DFT results

With PBE+D3(BJ), we obtain for MgO [Fm-3m] an atomic volume of 9.3 Å^3/atom. When MgO (Fm-3m) is measured, the volume is 9.33 Å³/atom (298 K, diffraction).

Calculations on Sn2AsBr [Pmn21] (-2% biaxial strain in the (010) plane) with rev-vdW-DF2 yield an atomic volume of 28.5 Å^3/atom.

With PBE, we obtain for ordered GaP0.5As0.5 [P3m1] an atomic volume of 22.2 Å^3/atom.

With PET-OMAD-S (machine-learned potential), we obtain for Cd3Cu3P4 [P-42m] (at 8 GPa) an atomic volume of 17.3 Å^3/atom.

With PET-OMat-S+D3(BJ) (machine-learned potential), we obtain for KZnP [P6_3/mmc] (-1% biaxial strain in the (0001) plane) an atomic volume of 23.4 Å^3/atom. As measured, unstrained KZnP (P63/mmc) has a volume of 24.48 Å³/atom (diffraction).

With PET-OMat-S (machine-learned potential), we obtain for TiNbCN [R3m] an atomic volume of 10.6 Å^3/atom.

Calculations on Ca2FeSbO6 [P4/mmm] with PBE yield an atomic volume of 12.3 Å^3/atom.

Calculations on AlB3Sb4 [Pmm2] with PBE+D3(BJ) (remark: doubtful: it relaxed to a cell whose proportions differ from the given one's by over 8%) yield an atomic volume of 23.2 Å^3/atom.

With PET-OMAD-S (machine-learned potential), we obtain for SiC [P3m1] an atomic volume of 10.4 Å^3/atom. Experiment gives SiC (R3m) a volume of 10.35 Å³/atom (diffraction).

Calculations on Rb2PbCdCl6 [P4/mmm] with PBEsol yield an atomic volume of 31.7 Å^3/atom.

Calculations on sapphire (alumina) with vdW-DF yield an atomic volume of 9.0 Å^3/atom. As measured, it has a volume of 8.48 Å³/atom (diffraction).

Calculations on TaNi [P4/nmm] (at 7.5 GPa) with EAM (force field) (remark: doubtful: it relaxed to a cell whose proportions differ from the given one's by over 8%) yield an atomic volume of 13.4 Å^3/atom.